Calculated properties

crystal, symmetry, system, functional, remark, result, observed
Bi3Sb, Cm, "(010) surface plane, 9.1 Å slab", DFT-PBE, -, electron affinity 4.16 eV, -
Na8Se3S, Pm-3m, -, DFT-PBEsol, -, bulk modulus 27 GPa, -
Cd3ZnHgSeTe4, C222, -, DFT-PBEsol, doubtful: it includes the strain energy of another functional's geometry, formation energy -0.35 eV per atom, -
orthorhombic antimony triselenide, Pnma, "two-dimensional structure, 1 layer thick", optB88-vdW, -, ionization potential 5.47 eV, "Sb2Se3 (orthorhombic, Pbnm setting, Pnma): ionisation energy 5.13 eV ((100) face, XPS valence band edge and secondary electron cut-off)"
α-stannous oxide, -, "two-dimensional structure, N = 3 layers", rev-vdW-DF2, -, electron affinity 3.82 eV, "SnO (P4/nmm): electron affinity 3.8 eV (printed film about 4 nm thick, UPS)"
Zr3CN2, P-3m1, "(10-10) surface plane, 5.6 Å slab", DFT-PBE, doubtful: it includes the strain energy of another functional's geometry, surface energy 2.73 J/m², -
Fe5CoNi2, Cmm2, "(010) surface plane, 3.8 Å slab", vdW-DF-cx, -, net magnetic moment 2.07 μB per atom, -
3R-molybdenum ditelluride, -, "two-dimensional structure, 1 layer thick", PBE+D2, -, formation energy -0.12 eV per atom, -
ThCr2Si2-type KNi2Se2, I4/mmm, "neutral K vacancy, 25-atom cell, from the pure elements", DFT-PBE, -, formation energy 1.53 eV, -
Ni2Ag3, C2/m, "(100) surface plane, 3.8 Å slab", DFT-PBEsol, -, net magnetic moment 0.19 μB per atom, -
W3MoO12, Pmm2, "tantalum on the tungsten site (site 2 of 2), substituted fraction x = 1/6", PET-OMAD-S (machine-learned potential), -, substitution energy -0.93 eV, -
NiCu2Li, P4/mmm, "gallium on the lithium site, substituted fraction x = 1/8", PET-OMat-S (machine-learned potential), -, substitution energy -0.81 eV, -
1T-titanium diselenide, P-3m1, -, PBE+D3(BJ), -, volume 20.5 Å³ per atom, volume 21.80 Å³/atom (diffraction)
SnGe6Si, P3m1, "neutral Si vacancy, 32-atom cell, from the pure elements", DFT-PBE, doubtful: it includes the strain energy of another functional's geometry, formation energy 0.07 eV, -
SrPbNb2O6, Fm-3m, "thallium on the lead site, substituted fraction x = 1/4", DFT (r2SCAN), -, density of states within about 0.4 eV of the Fermi level 0.288 states/eV per atom, -
potassium phosphide, P63/mmc, "(0001) surface plane, 5.1 Å slab", hybrid DFT (HSE06), -, calculated smallest direct gap 0.762 eV, -